Computed values

DFT-PBEsol predicts that K2BaSnI6 (R3) (+0.8% uniaxial strain parallel to [11-20]) has a volume per atom of 47.2 A^3/atom.
DFT (LDA) gives MgZn4SeTe4 (Imm2) a volume per atom of 27.6 A^3/atom.
DFT-r2SCAN predicts that CdHg3Zn4Te8 (P3m1) has a lowest optical-branch frequency at the BZ center (negative for an imaginary mode) of 14.15 cm⁻¹.
DFT-PBEsol gives CsKIn2O2 (Cm) a formation energy of -1.10 eV per atom.
PBEsol+DMFT predicts that LaCo3B2 (P6/mmm) has a largest persistent d-electron local moment in the paramagnet of 0.154 μ_B, a largest instantaneous d-shell magnetic moment of 1.427 μ_B and a m*/m_band of 1.343.
DFT-r2SCAN gives AgAuAl2O4 (P-6m2) (at a pressure of 2.5 GPa) a volume per atom of 10.9 A^3/atom.
r²SCAN+D3(BJ) gives TiSnPtS6 (R3) (biaxially strained by +1.2% in the (0001) plane) a mean in-plane normal stress in the tension-positive convention of 1.696 GPa.
DFT-PBEsol predicts that Bi2O2S (P-3m1) (+1% biaxial strain in the (0001) plane) (remark: without LO-TO splitting) has a highest Γ-point phonon frequency of 379 cm⁻¹.
DFT-PBEsol gives Cu2InAlS4 (I-42m) (remark: without LO-TO splitting) a highest Γ-point phonon frequency of 448 cm⁻¹.
Stillinger-Weber (force field) gives CdTe (R3m) a volume per atom of 34.0 A^3/atom. When CdTe (F-43m) is measured, the volume is 34.01 Å³/atom (diffraction).
DFT-PBEsol predicts that NaRuPb2O6 (R3) has a lowest optical-branch frequency at the BZ center (negative for an imaginary mode) of 77.76 cm⁻¹.
EAM (force field) predicts that FeNiCu2 (I-4m2) (remark: without LO-TO splitting) has a highest Γ-point phonon frequency of 286 cm⁻¹.
DFT (LDA) predicts that V3Si2 (P4/mbm) has a calculated bandgap energy of 0.00 eV.
DFT-PBEsol gives Cd2Zn2SeS3 (C2) a speed of sound (shear waves, polycrystal) of 2.206 km/s and a Debye temperature (elastic) of 261.1 K.
PBEsol+D3(BJ) predicts that MgHg2ZnS4 (R3m) has an effective mass of electrons of 0.10 m0.
HSE06+BSE gives CsMgAuS2 (Cmme) a BSE refractive index at 589 nm of 2.402.
DFT (LDA) gives LaAg2GeSi (I4mm) (biaxially strained by +2.4% in the (001) plane) a density of states within about 0.2 eV of the Fermi energy of 0.293 states/eV per atom.
PET-OMat-S (machine-learned potential) gives In6AlN7 (R3m) a volume per atom of 15.3 A^3/atom.
DFT-r2SCAN gives CaIn2TiO6 (R3) (at 9 GPa) an ε(0) of 14.8.
DFT-r2SCAN predicts that MgCd2Zn2S5 (Imm2) (+1% (001) biaxial strain, out-of-plane dimension fixed) (remark: without LO-TO splitting) has a highest Γ-point phonon frequency of 379 cm⁻¹.
DFT-PBEsol gives Ra2TlTaO6 (Fm-3m) a bulk modulus B0 of 138 GPa.
DFT-HSE06 predicts that Li2CrOF5 (Cm) has a calculated bandgap energy of 4.34 eV.
r²SCAN+rVV10 predicts that RuNiIr (I4mm) has a product of resistivity and electron mean free path in the ab plane of 4.233 10⁻¹⁶ Ω m² and a product of resistivity and electron mean free path along the c direction of 6.742 10⁻¹⁶ Ω m².
DFT-r2SCAN gives GeSiN2O (Cc) a bulk modulus B0 of 104 GPa.